Crystal	Space group	Case	Functional	Remark	Result	experiment
MgYAuGa	F-43m	-	r2SCAN meta-GGA	-	lowest zone-center optical phonon frequency (negative if imaginary) 83.06 cm^-1; e-ph coupling constant 0.433; average distance an electron travels between collisions at 300 K 9.318 nm	-
barium trisulfide	Aea2	-	PET-OMAD-S (machine-learned potential)	-	lowest zone-center optical phonon frequency (negative if imaginary) 60.58 cm^-1	-
RbCuC2	P42/mmc	-	AM05	-	mean atomic volume 25.6 Å³/atom	volume = 25.13 Å³/atom (diffraction)
HfPt2S6	R-3	-	rVV10	-	E_form -0.81 eV atom⁻¹	-
trigonal Se	P3121	-	r2SCANh	-	computed VBM–CBM gap 1.58 eV	band gap = 1.79 eV (hexagonal, polycrystal, 298 K, indirect, from fit to absorption edge, photovoltaic absorption edge)
Fe5Ga	C2/m	+0.8% axial strain in the [010] direction	HSE06 hybrid DFT	-	mean atomic volume 12.7 Å³/atom	-
WRh	Pmma	-	HSE06 hybrid DFT	doubtful: it includes the strain energy of another functional's geometry	E_form -0.19 eV atom⁻¹	-
MoRh	P2/m	-	HSE06 hybrid DFT	-	mean atomic volume 14.2 Å³/atom	-